Simulation summary

Task: estimate the SCAN+rVV10 result for 4H-stannic sulfide (strained +3.38% in shear between [1-100] and [0001]).
Answer: E(ε) − E(0) 0.921 meV/atom and tangential stress 0.315 GPa

Q: What does DFT-PBEsol give for EuGe2-type barium silicide (under an applied pressure of 2 GPa)?
A: The bulk modulus B is 67 GPa.
Experiment gives BaSi2 (Pnma) at ambient pressure a bulk modulus of 27.9 GPa.

Task: estimate the PET-OMAD-S (machine-learned potential) result for rock-salt VC [Fm-3m].
Answer: Voigt-Reuss-Hill Poisson ratio ν_VRH 0.241, polycrystalline P-wave velocity 9.316 km/s, aggregate shear-wave velocity VS 5.441 km/s and Debye temperature from elastic constants 872.9 K
In the lab, it shows a Poisson's ratio of 0.22 (cubic).

Q: What does DFT-PBEsol give for Zn₃Al₂S₅Se [R3, rhombohedral] (under biaxial strain of -1% in the (0001) plane)?
A: The calculated band gap Eg is 2.38 eV.

Task: estimate the DFT-HSE06 result for In₄GaPAs₄ [Imm2, orthorhombic].
Answer: calculated lowest direct band-gap energy E_dir 0.578 eV

Q: What does DFT-r2SCAN give for PbZn₄S₄Te [R3m, rhombohedral]?
A: The crystallographic density Dx is 5.060 g/cm3, the mean nearest-neighbour (NN) spacing is 2.418 Å, the lattice constant a is 3.951 Å, the unit-cell parameter c is 52.75 Å and the average distance from the Pb site to its 4 nearest neighbors is 2.848 Å.

Q: What does DFT-PBEsol give for BaAu2As2 [P21/m]?
A: The mean nearest-neighbour (NN) spacing is 2.763 Å, the lattice constant a is 4.706 Å, the b is 4.645 Å, the unit-cell parameter c is 10.25 Å, the lattice angle β of the conventional cell is 90.37 ° and the average As-site bond length (first coordination sphere) is 2.662 Å.

Task: estimate the WC result for Na₃As (trisodium arsenide) [Pm-3m, cubic].
Answer: Hill-averaged shear modulus GH 5.72 GPa, E_Hill 14.88 GPa, C11 36.08 GPa, C12 0.61 GPa and C44 2.02 GPa

Q: What does DFT-PBEsol give for HfZnAl₂ [P4/mmm, tetragonal]?
A: The phonon-induced electrical resistivity parallel to the basal plane at room temperature is 6.760 micro-ohm cm, the c-axis resistivity due to electron-phonon scattering at room temperature is 5.613 micro-ohm cm, the EPC constant λ is 0.182 and the mean free path of electrons at room temperature is 23.09 nm.

Q: What does DFT-r2SCAN give for CaGaAlSe₂S₂ [P2₁, monoclinic]?
A: The low-frequency dielectric constant is 9.4.

Q: What does DFT-r2SCAN give for In₃Al₂N₅ [I-4m2, tetragonal]?
A: The lowest optical phonon frequency at Γ (imaginary shown as negative) is 87.89 cm⁻¹, the Tr(κL)/3 at room temperature is 58.17 W m-1 K-1, the lattice contribution to the thermal conductivity normal to the c axis at room temperature is 71.38 W m-1 K-1 and the mean κ_lat of the monoisotopic crystal at room temperature is 58.54 W m-1 K-1.

Task: estimate the PBEsol+DMFT result for LaMn₂Si₂ [I4/mmm, tetragonal].
Answer: largest long-lived d-shell local moment in the paramagnetic state 1.933 Bohr magnetons and maximum short-time (τ = 0) d-shell moment 2.627 Bohr magnetons